[DFT (r2SCAN)] RuCe2N4 in I4/mmm: volume = 12.8 Å³/atom
[r2SCAN+rVV10] Mg2TlSbTe4 in R-3m: volume = 30.8 Å³/atom
[DFT (r2SCAN)] double perovskite MoMgSr2O6 in I4/m: volume = 12.3 Å³/atom; vs experiment: MoMgSr2O6 (P-1): volume 12.29 Å³/atom (diffraction)
[DFT (PBEsol)] YPd2Be3 in R-3m: volume = 14.8 Å³/atom
[r2SCAN+rVV10] SnPO3F in P21/c: volume = 14.5 Å³/atom; vs experiment: volume 14.88 Å³/atom (diffraction)
[DFT (r2SCAN)] Mg3Sc in Fm-3m: volume = 22.4 Å³/atom
[r2SCANh] AlTi2 in I4/mmm: volume = 16.5 Å³/atom
[r2SCAN+rVV10] LiNa2SbSe3 in P213: volume = 24.3 Å³/atom
[DFT (r2SCAN)] Sn5Li2 in P4/mbm: volume = 23.5 Å³/atom; vs experiment: volume 23.56 Å³/atom (diffraction)
[r2SCAN+rVV10] GaCsI4 in P4/n: volume = 42.6 Å³/atom
[r2SCAN+rVV10] NaSi2P5 in C2/m: volume = 21.6 Å³/atom
[DFT (r2SCAN)] Ba3Al2As4 in Pnma: volume = 29.5 Å³/atom
[vdW-DF3-opt2] NbTaCsTe4 in Pmm2: volume = 33.0 Å³/atom
[DFT (r2SCAN)] KBeCO3F in P3: volume = 12.3 Å³/atom
[r2SCAN+rVV10] Cu4CsS3 in P4/mmm: volume = 18.4 Å³/atom
[DFT (r2SCAN)] MnSi in Pm-3m, spin-restricted: volume = 10.6 Å³/atom; vs experiment: MnSi (P213): volume 11.82 Å³/atom (diffraction)
[DFT (r2SCAN)] WAg2O4 in P31m: volume = 13.4 Å³/atom
[r2SCAN+rVV10] Cd2CeO2F4 in P-3m1: volume = 13.0 Å³/atom
[DFT (r2SCAN)] In5CoHo in P4/mmm: volume = 21.8 Å³/atom; vs experiment: volume 21.89 Å³/atom (diffraction)
[DFT (r2SCAN)] Y2Zn3P4 in P63/mmc: volume = 20.1 Å³/atom
[hybrid DFT (HSE06)] MgGeN2 in Pmc21: volume = 11.7 Å³/atom
[DFT (r2SCAN)] CdHg2 in P6/mmm: volume = 25.6 Å³/atom
[r2SCAN+rVV10] VO2F in Cc: volume = 11.6 Å³/atom
[DFT (r2SCAN)] Ru3Sc2Si in P63/mmc: volume = 15.8 Å³/atom
[optB86b-vdW] SrHF in Pnma: volume = 15.2 Å³/atom
[DFT (r2SCAN)] Sc2Au2BaO5 in P4/mmm: volume = 14.8 Å³/atom
[HSE06+D3] Hg2PbSeS2 in R3m: volume = 26.4 Å³/atom
[r2SCAN+U] CsMnCrI6 in C2: volume = 41.4 Å³/atom
[r2SCAN+rVV10] LiYCl2 in P63/mmc: volume = 19.3 Å³/atom
[DFT (PBE)] Ba5In5Bi in P-6m2: volume = 37.2 Å³/atom
[DFT (r2SCAN)] HgPdMg8 in P4/mmm: volume = 20.6 Å³/atom
[r2SCAN+rVV10] YSeS in Cmcm: volume = 23.0 Å³/atom